Task: estimate the PBE result for K8Au7 (space group Pm-3m, #221).
Answer: theoretical VBM–CBM gap 0.00 eV

Task: estimate the r2SCAN linear response result for TlVF3 (space group P63/mmc).
Answer: Curie-Weiss temperature from linear response -433 K

Task: estimate the r2SCAN result for gamma-ferrous orthosilicate (space group Fd-3m, #227).
Answer: density 4.95 g/cm³, ΔE vs. competing phases 93 meV/atom, cohesive energy (E_coh) 5.64 eV atom⁻¹ and DOS at the Fermi level 0.43 per eV per atom
As measured, Fe2SiO4 (Fd-3m) has a density of 4.848 g/cm³ (spinel, from X-ray cell).

Q: What does a study of an altermagnet's splitting in HSE06 (with r2SCAN+U's k-mesh correction) give for AcBiFe2O6 (space group Imm2, #44) (remark: from a coarse k-mesh)?
A: The mean altermagnetic spin-splitting energy calculated with the HSE06 hybrid functional is 0.051 eV.

Q: What does HSE06 give for CaLa2ZrO6 (space group P21, #4)?
A: The theoretical minimum direct energy gap is 6.03 eV.

Task: estimate the a constant relaxation time in r2SCAN with spin-orbit coupling result for SrCaSn (space group F-43m) (temperature: 300, doping: 20).
Answer: n-type Seebeck coefficient S (CRTA, n = 10²⁰ cm⁻³, T = 300 K) -132 μV K⁻¹ and thermopower at 300 K for hole doping of 10²⁰ cm⁻³ within the constant scattering time approximation 323 μV K⁻¹

Task: estimate the PBEsol+U+V (U and V by linear response) result for BaTcO3 (space group Pm-3m, #221) (element: Tc).
Answer: fundamental gap from Hubbard-corrected PBEsol (PBEsol+U+V) 2.48 eV

Q: What does r2SCAN give for Rh2FeSn (space group Fm-3m, #225)?
A: The maximum on-site magnetic moment is 3.37 μ_B, the Js is 0.00 T, the absolute DOS spin polarization at EF is 0.0 % and the energy by which FM order is favored over the best competing order is -13 meV per magnetic atom.
Measurements on Rh2FeSn (I4/mmm) find a saturation moment per atom of 0.925 μB.

Q: What does PBE give for Fe4Sb3S5 (space group P1)?
A: The magnetic moment is 0.00 Bohr magnetons per atom.

Q: What does r2SCAN give for tetragonal FeV2O4?
A: The density is 4.99 g/cm³ and the cohesive energy (E_coh) is 5.87 eV atom⁻¹.
Experiment gives FeV2O4 (spinel, Fd-3m) a density of 4.89 g/cm³ (X-ray density).

Q: What does r2SCAN give for cuprous ferrite (space group P41, #76)?
A: The maximum on-site magnetic moment is 3.54 μ_B, the Js is 0.00 T and the energy by which FM order is favored over the best competing order is -343 meV per magnetic atom.
Measurements on CuFeO2 (delafosite, R-3m) find an ordered moment of 4.4 μB (for Fe). Measurements on CuFeO2 (delafossite, rhombohedral, R-3m) find a saturation moment per atom of 1.25 μB (powder, in a saturating field, 8 K, pulsed-field magnetization).

Task: estimate the r2SCAN+rVV10 result for MgZr2N (space group P63/mmc, #194).
Answer: heat of formation -1.01 eV atom⁻¹